Calculated properties

GGA-PBEsol predicts that AlB2-type YB2 has an electronic DOS in a window of about ±0.4 eV centered on the Fermi energy of 0.349 states/eV per atom. SCAN gives C2Si(11-20) [P3m1, no. 156] (7.4 Å thick layer) (remark: doubtful: it includes the strain energy of another functional's geometry) a γ_surf of 2.46 J/m2. As measured, SiO2 (amorphous) has an electron affinity of 0.9 eV (298 K). HSE06@PBE gives alpha-cristobalite SiO2(001) (15.5 Å thick layer) an electron affinity χ of 3.48 eV. SevenNet-0 (machine-learned potential) gives Rh2O3(II)-type In2O3(010) (8.3 Å thick layer) a γ_surf of 1.12 J/m2. LDA gives ordered Rb0.5K0.5Re2As2(010) [C2/m, no. 12] (4.0 Å thick layer) an average distance from each atom to its closest neighbor of 2.623 angstrom, a z_max − z_min of the slab's atomic positions of 3.242 angstrom and a minimum distance between any two atoms of 2.377 angstrom. PET-OMat-S (machine-learned potential) gives the point defect Vac_Zn^× in zinc blende ZnTe (32-atom host supercell, Zn-rich regime) a defect formation energy of 2.16 eV. GGA-PBE gives AlIn2As3(100) [I-4m2, no. 119] (10.5 Å thick layer) an ionization energy of 4.93 eV. r²SCAN+D3(BJ)-ATM gives HfSrTe6 [Amm2, no. 38] an electronic DOS in a window of about ±0.2 eV centered on the Fermi energy of 0.317 states/eV per atom. GGA-PBEsol gives SnGe4Se2Te3 [Cm] a mean atomic volume of 25.3 Å^3/atom. GGA-PBEsol predicts that the point defect Vac_Ge^× (site 1 of 3) in ordered Ge0.25Si0.75 [P3m1, no. 156] (supercell of 48 atoms) has an average nearest-neighbor outward relaxation at the defect site of -0.337 angstrom and a largest atomic shift in the host crystal of 0.367 angstrom. In the lab, Bi2Se3 (tetradymite-type, 2 quintuple layers, R-3m) shows an optical gap of 0.8 eV (few layers, film, 2 layers, optical absorption). r²SCAN+D3(BJ) predicts that a two-dimensional crystal of paraguanajuatite (Bi2Se3) (3-layer-thick film) has a calculated electronic band gap of 0.76 eV. GGA-PBEsol gives NbHf2N3(001) [Immm, no. 71] (9.5 Å thick layer) a γ_surf of 2.98 J/m2. LDA predicts that ordered Ba0.5Sr0.5PbO3 [Imm2, no. 44] has a largest normal-mode wavenumber at the simulation cell's Brillouin-zone center of 604.7 cm^-1. GGA-PBEsol gives Ga2In2N3As [Cm, no. 8] a mean In–neighbor distance (2 nearest neighbors) of 2.172 angstrom and a mean Ga–neighbor distance (2 nearest neighbors) of 2.015 angstrom. LDA gives the (100) surface of In5As4Sb [I-4m2] (6.6 Å film) an electron affinity χ of 4.65 eV. EAM (force field) predicts that Mo2W5 [C2/m, no. 12] has a mean atomic volume of 15.9 Å^3/atom. PBE+D3(BJ) gives a two-dimensional crystal of AlCl3 [C2/m, no. 12] (3-layer-thick film) a me* of 1.22 m0. LDA gives GeSc2Te4 [I-4m2, no. 119] a mean atomic volume of 27.0 Å^3/atom. GGA-PBEsol gives ordered Ta0.5Nb0.5W3Si3Ge [Fmm2, no. 42] a mean atomic volume of 15.0 Å^3/atom. LDA gives PtSeTe(11-20) [P3m1, no. 156] (7.8 Å thick layer) an electronic DOS in a window of about ±0.2 eV centered on the Fermi energy of 0.669 states/eV per atom. revTPSS gives the point defect Br_Se in a sheet of WSe2 (1-in-24 replacement) (remark: doubtful: the k-mesh, or the interpolation on it, may be too coarse) a WF of 3.68 eV. PET-OMat-S (machine-learned potential) gives ordered AlP0.2As0.8 [Imm2, no. 44] a heat of formation of -0.51 eV atom⁻¹. PW91 predicts that the point defect Mn_Al (site 1 of 2) in Al2Ga3InN6 [Cm, no. 8] (25% Mn doping) has a calculated electronic gap between occupied and empty levels of 0.000 eV. GGA-PBEsol gives the point defect Al_In in In2Pt [Fm-3m, no. 225] (1-in-16 replacement) a substitution energy of -0.33 eV. r²SCAN gives Mo3Nb2(100) [C2/m, no. 12] (6.5 Å thick layer) an average distance from each atom to its closest neighbor of 2.623 angstrom, a z_max − z_min of the slab's atomic positions of 4.858 angstrom and a minimum distance between any two atoms of 2.583 angstrom. GGA-PBE gives the (110) surface of W2GeSi3 [P4mm] (4.6 Å film) a WF of 4.61 eV. GLLB-SC predicts that Ca2NI(11-20) [R-3m, no. 166] (5.6 Å thick layer) has a calculated direct band gap of 3.163 eV. HSE gives InScO3(0001) [R-3, no. 148] (14.2 Å thick layer) a calculated electronic band gap of 4.66 eV. HSE gives a slab model of the (11-20) surface of GeTe (approx. thickness 13 Å, Pb instead of the outermost Ge) a calculated electronic band gap of 0.86 eV. r²SCAN predicts that the (11-20) surface of Al2AsSb [P3m1] (10.4 Å film) has an electron affinity χ of 3.85 eV. GGA-PBE gives the point defect H_i^× in LiBr [I4/mmm, no. 139] (biaxial ε∥ = +2% on (001), 32 atoms/cell) a largest atomic shift in the host crystal of 0.149 angstrom. GGA-PBE predicts that a slab model of the (100) surface of FeNaAs (thickness ≈ 8 Å, indices referred to the ordered cell, Sn substituted for the outermost As) has an average distance from each atom to its closest neighbor of 2.577 angstrom, a vertical distance between the top and bottom atoms of 6.912 angstrom and a distance from a substituted site to the nearest host atom in the film of 2.549 angstrom.